DFT results

Q: What does PBEsol give for the (110) surface of SrCu2N2 in P2/m (12.5 Å film)?
A: The theoretical band gap is 0.00 eV.

In the lab, bulk PbS0.5Se0.5 (alloy, Fm-3m) shows a band gap of 0.33 eV (300 K).
Q: What does HSE06 give for ordered PbS0.5Se0.5 (110) in P4mm (18.4 Å film)?
A: The theoretical band gap is 1.38 eV.